We ran GFN1-xTB (tight binding) on W2SSe3 in P3m1 and found that its volume is 18.3 Å³/atom.

We ran DFT (PBE) on BaPbZr2O6 in Pmm2, #25 (ε_[100] = -2.4%, uniaxial) and found that its volume is 15.0 Å³/atom.

We ran MACE-MPA-0 (machine-learned potential) on NiPd in P63/mmc and found that its volume is 13.4 Å³/atom.

We ran PET-OMat-S (machine-learned potential) on Co2HfSi2 in I4/mmm (+2.4% biaxial strain in the (001) plane) and found that its volume is 13.7 Å³/atom.

We ran DFT (PBE) on CsBiO2 in C2/c, #15 and found that its volume is 26.3 Å³/atom.

When In2TeS in R-3m, #166 (at a pressure of 1.5 GPa) is calculated with DFT (PBEsol), the volume is 24.5 Å³/atom.

When Ag2Cu3NiSn2 in Amm2, #38 ((001)-plane biaxial strain: -1%) is calculated with DFT (PBEsol), the volume is 15.0 Å³/atom.

We ran DFT (LDA) on half-Heusler YPtBi and found that its volume is 24.1 Å³/atom.

When GeSiO4 in I-4 (-2% uniaxial strain along [100]) is calculated with MACE-MPA-0 (machine-learned potential), the volume is 16.0 Å³/atom.

When WCo2Cu in P3m1 is calculated with DFT (PBEsol), the volume is 12.3 Å³/atom.

We ran DFT (PBE) on half-Heusler ScAuSn in F-43m, #216 and found that its volume is 23.0 Å³/atom. Experimentally, it has a volume of 22.04 Å³/atom (diffraction).

We ran PET-MAD-S 1.6 (machine-learned potential) on Hf3ZrO8 in Pmm2, #25 ((100)-plane biaxial strain: +1.6%) and found that its volume is 11.4 Å³/atom.

When RbMo2O6 in Fd-3m, #227 is calculated with PET-OMat-S (machine-learned potential), the volume is 15.5 Å³/atom.

When RbLiTa2O6 in Fm-3m, #225 is calculated with PET-OMat-S (machine-learned potential), the volume is 12.9 Å³/atom.

We ran DFT (PBE) on CoNi2Si6 in P-3m1, #164 ((0001)-plane biaxial strain: +1.5%) and found that its volume is 13.4 Å³/atom.

We ran DFT (LDA) on TiSiN2O in Cc (-1.2% biaxial strain in the (001) plane) and found that its volume is 13.6 Å³/atom.